DFT results

We ran DFT-PBEsol on Mg₂Bi₂O₇ in C2/m (remark: without LO-TO splitting) and found that its highest phonon wavenumber at q = 0 (without LO–TO splitting) is 780 cm^-1.

When SnGe7Si4 in P1 is calculated with DFT-PBEsol (remark: without LO-TO splitting), the highest phonon wavenumber at q = 0 (without LO–TO splitting) is 460 cm^-1.

We ran PET-OMAD-S (machine-learned potential) on RbLiHgTe2 in I-4m2 (remark: without LO-TO splitting) and found that its highest phonon wavenumber at q = 0 (without LO–TO splitting) is 270 cm^-1.

When AuGaTe2 in I-42d is calculated with PET-OMat-S (machine-learned potential) (remark: without LO-TO splitting), the highest phonon wavenumber at q = 0 (without LO–TO splitting) is 182 cm^-1.

When GdNbO₄ in I4₁/amd (fixed GdVO₄ cell) is calculated with hybrid DFT (HSE06) (remark: without LO-TO splitting), the highest phonon wavenumber at q = 0 (without LO–TO splitting) is 988 cm^-1.

When Nb₃Bi in Pm3̄n is calculated with DFT (r2SCAN), the bulk modulus B0 is 169 GPa.

We ran DFT (LDA) on Mg3CdO4 in C2/m and found that its CBM effective mass is 0.28 m₀.

When TaPd2 in Cmcm is calculated with hybrid DFT (HSE06) (remark: doubtful; without LO-TO splitting), the highest phonon wavenumber at q = 0 (without LO–TO splitting) is 225 cm^-1.

When K₃WS₄ in I4̄3m is calculated with MS-B86bl, the electronic density of states near the Fermi level (within about 0.4 eV) is 0.582 states/eV per atom.

When Ca₄ZnO₅ in I4 (shear strain of +5.4% between the [001] and [110] directions) is calculated with hybrid DFT (HSE06), the calculated band-gap energy is 4.79 eV.

We ran DFT-PBEsol on LuTa₂Ru₃ in P4/mmm and found that its lowest zone-center optical phonon frequency (negative if imaginary) is 75.24 cm^-1, its phonon resistivity ρph perpendicular to c at room temperature is 51.39 μΩ·cm, its 300 K lattice-scattering resistivity along c is 72.64 μΩ·cm, its electron-phonon mass enhancement parameter λ is 0.778 and its mean free path of electrons at room temperature is 3.768 nm.

We ran HSEsol on CaReF6 in R-3 (+2% biaxial strain in the (11-20) plane) and found that its magnetic moment per atom is 0.38 μB per atom.

When Mg4GaSn in P4/mmm is calculated with hybrid DFT (HSE06) (remark: without LO-TO splitting), the highest phonon wavenumber at q = 0 (without LO–TO splitting) is 239 cm^-1.

We ran DFT-PBEsol on NiAs-type TiS (under biaxial strain of -2.4% in the (101̄0) plane) (remark: without LO-TO splitting) and found that its highest phonon wavenumber at q = 0 (without LO–TO splitting) is 385 cm^-1.

We ran rVV10 on HfZrS3Te in Cm (+1.5% biaxial strain in the (100) plane) and found that its lowest zone-center optical phonon frequency (negative if imaginary) is 56.41 cm^-1.

When ordered Hg₀.₂₅Zn₀.₇₅S₀.₇₅Se₀.₂₅ in R3m is calculated with Stillinger-Weber (force field), the GH is 32.63 GPa, the Young's modulus (Voigt–Reuss–Hill average) is 86.93 GPa, the c11 is 134.9 GPa, the c12 is 66.63 GPa, the c13 is 59.54 GPa and the c33 is 135.8 GPa.

When BaCa₂I₆ in R3̄m is calculated with r²SCAN+rVV10, the volume per atom is 43.7 Å^3/atom.

We ran HISS on HfNb₂Au in P4/mmm and found that its lowest zone-center optical phonon frequency (negative if imaginary) is 77.77 cm^-1.

When Mg₂NiZn in Fm3̄m is calculated with DFT (r2SCAN), the volume per atom is 15.3 Å^3/atom.

When InAlS3 in R32 is calculated with DFT-PBEsol, the bulk modulus B0 is 91 GPa.

Measurements on BaSe3 (P-421m) find a smallest direct gap of 1.7 eV (powder, optical absorption edge). When BaSe3 in Pc is calculated with DFT (r2SCAN) (remark: doubtful: it relaxed to a cell whose proportions differ from the given one's by over 8%), the calculated smallest direct gap is 1.025 eV.

We ran DFT (LDA) on ordered In₀.₇₅Ga₀.₂₅P₀.₇₅As₀.₂₅ in Cm (under biaxial strain of +2.4% in the (001) plane) and found that its strain energy per atom is 9.906 meV/atom and its average in-plane stress (σxx + σyy)/2 (tensile > 0) is 2.669 GPa.

When Sr₂As₂O₂Te₃ in C2/m is calculated with MACE-MPA-0 (machine-learned potential), the volume per atom is 26.4 Å^3/atom.

When KSnP in P3m1 is calculated with DFT-PBEsol, the hole eff. mass (directional harmonic avg.) is 0.413 m₀, the GH is 17.71 GPa, the Young's modulus (Voigt–Reuss–Hill average) is 44.60 GPa, the c11 is 70.53 GPa and the c12 is 18.79 GPa.

When Sc₃AgAl₂ in P4/mmm is calculated with hybrid DFT (HSE06), the calculated band-gap energy is 0.00 eV.

Measurements on PtS (P42/mmc) find an optical gap of 0.8 eV (300 K, direct). We ran rev-vdW-DF2 on cooperite (PtS) and found that its calculated band-gap energy is 0.15 eV.

When LaCu₂BiO₂S₂ in P4mm is calculated with hybrid DFT (HSE06), the bulk modulus B0 is 85 GPa.

We ran DFT (r2SCAN) on Al₄N₃As in Pmm2 and found that its electronic density of states near the Fermi level (within about 0.2 eV) is 0.097 states/eV per atom.

We ran DFT-PBEsol on Al3B2As5 in R3m and found that its volume per atom is 19.0 Å^3/atom.

We ran DFT-PBEsol on ordered Mg₀.₅Cd₀.₅S₀.₅Te₀.₅ in Pmm2 (under biaxial strain of -4.5% in the (001) plane) and found that its volume per atom is 27.5 Å^3/atom.

We ran DFT-PBEsol on ordered PbSnS₁.₅Se₀.₅ in R3̄m and found that its formation energy from the elements is -0.51 eV per atom.

We ran DFT-PBEsol on BaGa in Cmcm and found that its calculated band-gap energy is 0.00 eV.